DFT results

PBE0@PBE run on Cs2GeCl6 in Fm-3m, cubic, (001)-plane biaxial strain: -0.75% finished: calculated minimum vertical band gap = 4.227 eV
LAK run on SnGe2 in P-3m1, trigonal finished: E_form = 0.0 eV atom⁻¹
LDA run on CdGe2SiTe5 in P3m1, trigonal, -2.4% biaxial strain parallel to (0001), zero out-of-plane strain finished: average DOS within approximately ±0.2 eV of the Fermi level = 0.556 states/eV per atom, direction-averaged in-plane stress σ_ip (positive for tension) = -3.334 GPa
PET-MAD-S 1.6 (machine-learned potential) run on BaHfSbBi in R3m, rhombohedral finished: volume per atom = 33 Å3/atom
PBEsol run on ZrS2, sheet (remark: without LO-TO splitting) finished: ω_max(Γ) = 343 cm^-1
PBEsol run on Ga2Ti4CN in P-3m1, trigonal finished: E_form = -1.1 eV atom⁻¹
SevenNet-0 (machine-learned potential) run on ordered AlP0.5Sb0.5 in Ima2, orthorhombic finished: energy difference ΔE with respect to the P-4m2 ordered configuration = 5.791 meV per atom
PBE run on MgCdZn2O4 in P3m1, P3m1 order with 30% unlike pairs (remark: doubtful: it includes the strain energy of another functional's geometry) finished: energy per atom referenced to the P3m1-ordered phase with 40% unlike pairs = 1.826 meV per atom
PBE run on Ga2InP3 in Imm2, orthorhombic finished: calculated bandgap energy = 1.3 eV
PBEsol run on CoMnF4 in Cmmm, orthorhombic finished: volume per atom = 12 Å3/atom
PET-OMat-S (machine-learned potential) run on In6NP2As3 in P3m1, trigonal finished: volume per atom = 26 Å3/atom
GLLB-SC run on Sn5CdO6, two-dimensional structure finished: calculated minimum vertical band gap = 3.059 eV
PET-OMat-S (machine-learned potential) run on NbW3GeSi7 in Cm, monoclinic finished: isotropic shear modulus μ (Hill approximation) = 147.0 GPa, E_Hill = 352.9 GPa, Voigt-Reuss-Hill Poisson ratio ν_VRH = 0.201, longitudinal sound speed in the polycrystalline material = 6.631 km s⁻¹, transverse sound velocity v_t of the polycrystalline aggregate = 4.058 km s⁻¹, Θ_D (elastic) = 551.2 K
PBEsol run on Cu2TiHfGe2 in I4mm, tetragonal, (110)-plane biaxial strain: +3.6% finished: average DOS within approximately ±0.2 eV of the Fermi level = 0.340 states/eV per atom, direction-averaged in-plane stress σ_ip (positive for tension) = 10.87 GPa
RPBE run on BC8 Si, (001)-plane biaxial strain: +2% (remark: without LO-TO splitting) finished: ω_max(Γ) = 423 cm^-1 [experimental value: unstrained Si (Fd-3m): highest zone-centre phonon 520 cm⁻¹ (Raman scattering)]
WC run on NiCo3Si4 in R3, rhombohedral, (0001)-plane biaxial strain: -3% finished: calculated bandgap energy = 0.0 eV
PW91 run on MnCdTe2 in Pmmm, orthorhombic finished: calculated bandgap energy = 0.0 eV [experimental value: MnCdTe2 (alloy, F-43m): band gap 2.2 eV (293 K, optical absorption edge)]
r²SCAN run on HgY in Pm-3m, cubic, (001)-plane biaxial strain: +2% finished: volume per atom = 26 Å3/atom [experimental value: unstrained HgY (Pm-3m): volume 24.96 Å³/atom (diffraction)]
PET-OMat-S (machine-learned potential) run on antifluorite PbMg2 (remark: without LO-TO splitting) finished: ω_max(Γ) = 194 cm^-1
PBEsol run on Ga3AlAs2Bi2 in Cm, monoclinic finished: ⟨d_NN⟩ (Bi site, 4-fold coordination) = 2.710 Å
PBEsol run on ordered Hf0.25Zr0.75O2 in Amm2, orthorhombic, under uniaxial strain of +0.5% in the [100] direction (remark: doubtful) finished: hole effective mass (harmonic mean over directions) = 1.619 m_e
PBEsol run on rhombohedral perovskite NbKO3, +2% [11-20] uniaxial strain, lateral dimensions fixed finished: strain energy per atom = 3.221 meV per atom, uniaxial stress (tension positive) = 4.300 GPa
PBEsol run on GaInTe3 in P63/mmc, hexagonal finished: E_form = -0.1 eV atom⁻¹
PBE run on ordered SnTe0.5S0.5 in P4/mmm, tetragonal finished: density ρ = 5.622 g cm⁻³, mean nearest-neighbour distance = 3.082 Å, cell parameter a = 4.359 Å, cell parameter along the c axis = 6.172 Å, ⟨d_NN⟩ (Sn site, 6-fold coordination) = 3.084 Å
PBEsol run on Ta7ZrC8 in P2/m, monoclinic finished: average DOS within approximately ±0.4 eV of the Fermi level = 0.311 states/eV per atom
PET-OMAD-S (machine-learned potential) run on HfAl2SnO6 in P4/mmm, tetragonal finished: volume per atom = 10 Å3/atom
revPBE run on ZrTi3Si4 in Pmm2 finished: average DOS within approximately ±0.2 eV of the Fermi level = 0.478 states/eV per atom
HSE06 run on InSb3Se2Te4, two-dimensional structure, with the lattice vectors of BiSb3Se2Te4 (remark: doubtful) finished: CBM depth below vacuum = 4.4 eV
revTPSS run on Cu2PbBaO4 in Amm2, orthorhombic finished: average DOS within approximately ±0.2 eV of the Fermi level = 0.186 states/eV per atom
PBE run on ordered Ga0.5Al0.5N in R3m, rhombohedral, (0001)-plane biaxial strain: +2% finished: cell parameter a = 3.228 Å, cell parameter along the c axis = 15.39 Å, density ρ = 4.475 g cm⁻³, mean nearest-neighbour distance = 1.933 Å, distance from gallium to the closest atom in its first coordination shell = 1.980 Å, longest Ga–X distance (X = first-shell neighbor) = 1.984 Å
PBEsol run on wurtzite InAs in P63mc, hexagonal finished: lowest zone-center optical phonon frequency (negative if imaginary) = 36.55 cm^-1
r²SCAN run on TiMgO3 in P4mm, tetragonal finished: E_form = -3.0 eV atom⁻¹ [experimental value: TiMgO3 (geikielite, rhombohedral, R-3): formation enthalpy -1573 kJ/mol (298 K)]